Simulation summary

Compound & Space group & System & Functional & Remark & Result & experiment \\
\hline
NbCrN2 & P-6m2 & on the lattice of NbVN2 & LAK & - & density of states within about 0.2 eV of the Fermi energy 0.530 states/eV per atom; average v$_{F}$ 1.820 10⁵ m/s; spin polarization near E$_{F}$ 85.84 %; highest spin magnetic moment among all atomic sites 1.120 μ_B & - \\
trigonal barium zincate & P3$_{1}$21 & - & rigid-ion Morse (force field) & - & volume 17.1 A^3/atom & volume 16.84 Å³/atom (diffraction) \\
Al$_{2}$GaInSe$_{6}$ & Cm & biaxially strained by -1.2% in the (001) plane & r2SCAN & - & calculated E$_{gap}$ 1.80 eV & - \\
Eu2YCo13C2 & P6/mmm & - & PBE+U & - & volume 13.0 A^3/atom & - \\
trigonal PbMg$_{2}$SSe$_{2}$ & P$\bar{3}$m1 & at the lattice parameters of PbCd$_{2}$SSe$_{2}$ & PET-OMAD-S (machine-learned potential) & without LO-TO splitting & highest Γ-point phonon frequency 282 cm-1 & - \\
monoclinic Na$_{6}$Sn$_{2}$S$_{7}$ & C2/c & -2.25% isotropic strain within the (100) plane & PET-OMAD-S (machine-learned potential) & - & strain energy E$_{s}$ 2.871 meV per atom; avg. in-plane stress (+ = tension) -0.845 GPa & - \\
Co2RuSi6 & P-3m1 & - & PBE & - & formation energy per atom -0.40 eV/atom & - \\
hexagonal TaAl$_{5}$ & P6$_{3}$22 & - & LAK & - & volume 16.1 A^3/atom & - \\
WTiSe$_{3}$Te & - & isolated sheet & PBE & - & density of states within about 0.2 eV of the Fermi energy 0.554 states/eV per atom & - \\
trigonal In$_{2}$GaN$_{3}$ & P3m1 & - & PBE & - & ρ 6.446 g cm⁻³; nearest-neighbor distance averaged over all atoms 2.071 Å; unit cell dimension a 3.455 Å; length of lattice vector c 8.507 Å; mean distance between the nitrogen site and the 4 closest atoms 2.121 Å & - \\
tetragonal SrPd$_{2}$As$_{2}$ & P4/nmm & - & PBEsol & - & ρ 7.687 g cm⁻³; nearest-neighbor distance averaged over all atoms 2.675 Å; unit cell dimension a 4.400 Å; length of lattice vector c 10.05 Å; mean first-shell distance ⟨R⟩ for the Pd site 2.535 Å & - \\
InGaAs2 & P3m1 & - & PET-OMat-S (machine-learned potential) & - & volume 26.8 A^3/atom & - \\
BiSbTe$_{3}$ & - & isolated sheet, biaxial strain ε$_{∥}$ = +0.75% & MACE-MPA-0 (machine-learned potential) & - & strain energy E$_{s}$ 0.743 meV per atom; average in-plane stress σ$_{2D}$ (+ tensile, − compressive) 0.467 N/m & - \\
tetragonal CsRbOs$_{4}$O$_{12}$ & I$\bar{4}$m2 & (001) in-plane biaxial strain of -3%, no out-of-plane cell relaxation & PBEsol & - & nearest-neighbor distance averaged over all atoms 1.993 Å; shortest O nearest-neighbour distance 1.847 Å; distance from oxygen to the furthest atom in its first coordination sphere 1.899 Å & - \\
tetragonal RuCuAl$_{4}$ & P4/mmm & - & PBEsol & - & formation energy per atom -0.27 eV/atom & - \\
SrSnF$_{2}$I$_{2}$ & - & isolated sheet & HSE06 & doubtful: the step to a band edge, which was taken from another method's bands, may not hold here & valence band maximum below the vacuum level 6.75 eV & - \\